Computed values

According to r2SCAN meta-GGA, Sc₈TeO₃ (I4mm, #107) has an average volume per atom of 19.3 Å3/atom. At the rev-vdW-DF2 level, Ca₂Al₂Te₅ (P3̄m1, #164) shows an average volume per atom of 32.8 Å3/atom. According to GGA-PBEsol, V₃Mo₂Cr₄ (P3̄m1, #164) has an average volume per atom of 12.7 Å3/atom. According to r2SCAN meta-GGA, WPO4 (Cmcm) (at 15 GPa) (remark: doubtful: the cells may be in different spin or electronic states, so their differences needn't come from the stated change) has an average volume per atom of 9.9 Å3/atom. At the PET-OMat-S (machine-learned potential) level, FeCo₂Ni (I4̄m2, #119) shows an average volume per atom of 11.0 Å3/atom. At the PET-OMat-S (machine-learned potential) level, TiV4Mo (Cmmm) shows an average volume per atom of 14.4 Å3/atom. At the PET-OMat-S (machine-learned potential) level, MnAu₉Ni₂ (P4/mmm, #123) shows an average volume per atom of 16.5 Å3/atom. Experimentally, FePt3 (Pm-3m) has a volume of 14.42 Å³/atom (diffraction). At the GGA-PBEsol level, FePt₃ (I4/mmm, #139) (remark: not the ground state) shows an average volume per atom of 14.3 Å3/atom. At the GGA-PBEsol level, CsKLaBiS4 (P2/m) shows an average volume per atom of 29.4 Å3/atom. According to r2SCAN meta-GGA, Hf₆Sn₂As (P6̄2m, #189) has an average volume per atom of 21.0 Å3/atom. According to PET-MAD-S 1.6 (machine-learned potential), ZrTiIr (Imma, #74) (+0.5% biaxial strain in the (001) plane) has an average volume per atom of 17.9 Å3/atom. According to GGA-PBEsol, CaMgZn2Se4 (Pm) has an average volume per atom of 25.5 Å3/atom. When C4H6N2S2Sn (Pmmn) at ambient pressure is measured, the volume is 13.92 Å³/atom (174 K, diffraction). At the HSE06+D3 level, C₄H₆N₂S₂Sn (Pmmn, #59) (at 2 GPa) shows an average volume per atom of 12.5 Å3/atom. According to rVV10, Rh5Co (P-3m1) has an average volume per atom of 14.0 Å3/atom. According to r2SCAN meta-GGA, CeMg2Si2-type BaPd₂As₂ (at 3 GPa) has an average volume per atom of 21.3 Å3/atom. At the HSE06 hybrid DFT level, K₂TeBr₄I₂ (C2/m, #12) shows an average volume per atom of 39.4 Å3/atom.